## kesterite copper cadmium tin sulfide
HSE06 results
calculated E_gap: 1.1 eV
experiment: Cu2CdSnS4 (I-42m): band gap = 1.38 eV

## rhombohedral Al3Cu3Ni2 [R-3m]
HSE06 results
calculated E_gap: 0.0 eV

## β-tin tetraborate
HSE06 results
calculated E_gap: 4.8 eV

## InAlP2 [I-42d]
HSE06+D3 results
calculated E_gap: 2.3 eV
experiment: Al0.5In0.5P (alloy, F-43m): smallest direct gap = 2.61 eV (film, 6e+17 carriers per cm³, p-type cladding layer in laser structure, photoreflectance)

## monoclinic ScNdSrGeO6 [Pc]
HSE06 results
remark: 4f levels left out
calculated E_gap: 6.1 eV

## trigonal Ga2VO8As [P3_221]
HSE06 results
calculated E_gap: 5.3 eV

## monoclinic TaLa2LiO6 [P2_1/c]
HSE06 results
calculated E_gap: 5.6 eV

## orthorhombic AgCs2I3 [Pnma]
HSE06 results
calculated E_gap: 3.8 eV